{"compound": "hexagonal Mg2Co3Ga", "space_group": "P63/mmc", "method": "DFT (PBEsol)", "net magnetization [μ_B/atom]": 0.59}
{"compound": "tetragonal ScMnGe", "space_group": "P4/nmm", "system": "(001) facet, 6.7 Å film", "method": "DFT (PBEsol)", "net magnetization [μ_B/atom]": 0.67}
{"compound": "tetragonal BaCoAuP", "space_group": "P4/nmm", "system": "(100) facet, 3.8 Å film", "method": "DFT-LDA", "net magnetization [μ_B/atom]": 0.00}
{"compound": "tetragonal FeCo2Pt3Ni2", "space_group": "P4mm", "system": "(110) facet, 3.8 Å film", "method": "r2SCAN meta-GGA", "net magnetization [μ_B/atom]": 1.31}
{"compound": "monoclinic TiCo2Se3", "space_group": "P21/m", "method": "GAM", "net magnetization [μ_B/atom]": 0.60}
{"compound": "monoclinic AgNiO2", "space_group": "C2/c", "system": "(001) facet, 7.4 Å film", "method": "r2SCAN meta-GGA", "net magnetization [μ_B/atom]": 0.25}
{"compound": "tetragonal FeNi4Pt4", "space_group": "I4/mmm", "method": "DFT (PBEsol)", "net magnetization [μ_B/atom]": 0.76}
{"compound": "cubic Mn2CoSn", "space_group": "F-43m", "experimental value": "saturation moment per atom = 0.745 μB (polycrystal, 5 K, SQUID)", "method": "optPBE-vdW", "remark": "doubtful", "net magnetization [μ_B/atom]": 0.75}
{"compound": "monoclinic TaMn2S6", "space_group": "C2/m", "method": "r2SCAN+rVV10", "remark": "doubtful: the k-mesh, or the interpolation on it, may be too coarse", "net magnetization [μ_B/atom]": 0.65}
{"compound": "UPt3", "space_group": "P63/mmc", "method": "HSE06 hybrid DFT", "net magnetization [μ_B/atom]": 0.43}
{"compound": "B19 TiAu", "system": "(100) facet, 18.4 Å film", "method": "DFT (PBEsol)", "net magnetization [μ_B/atom]": 0.31}
{"compound": "MnSnSe4", "space_group": "C2/m", "method": "v2-sregTM", "net magnetization [μ_B/atom]": 0.49}
{"compound": "wolframite-type NiMoO4", "space_group": "P2/c", "method": "BEEF-vdW", "remark": "not the ground state", "net magnetization [μ_B/atom]": 0.33}
{"compound": "AgNi2GaF8", "space_group": "Cmmm", "method": "HISS", "net magnetization [μ_B/atom]": 0.33}
{"compound": "cubic MnPtCuAl", "space_group": "F-43m", "system": "(110) facet, 6.4 Å film", "method": "HSE06 hybrid DFT", "net magnetization [μ_B/atom]": 1.14}
{"compound": "rhombohedral Zr6Fe7", "space_group": "R-3m", "system": "(10-11) facet, 4.2 Å film", "method": "PBEsol+SOC", "net magnetization [μ_B/atom]": 0.80}
{"compound": "NpB12", "space_group": "Fm-3m", "method": "DFT-LDA", "net magnetization [μ_B/atom]": 0.00}
{"compound": "BiMnSe3", "space_group": "P21/m", "method": "mBEEF", "net magnetization [μ_B/atom]": 0.73}
{"compound": "cubic MnNiSn", "space_group": "F-43m", "method": "optB86b-vdW", "net magnetization [μ_B/atom]": 1.10}
{"compound": "tetragonal Hf3Cr2N5", "space_group": "I4/mmm", "system": "(110) facet, 8.8 Å film", "method": "DFT (PBEsol)", "net magnetization [μ_B/atom]": 0.61}
{"compound": "tetragonal KNa2NiO2", "space_group": "I4/mmm", "method": "HISS", "net magnetization [μ_B/atom]": 0.17}
{"compound": "orthorhombic PuOsB4", "space_group": "Cmmm", "system": "(010) facet, 4.7 Å film", "method": "r2SCAN meta-GGA", "remark": "not the ground state", "net magnetization [μ_B/atom]": 0.64}
{"compound": "tetragonal Fe2Pd3Au", "space_group": "P4/mmm", "method": "DFT (PBEsol)", "net magnetization [μ_B/atom]": 1.14}
{"compound": "orthorhombic ErPt", "space_group": "Pnma", "method": "HSEsol", "net magnetization [μ_B/atom]": 1.55}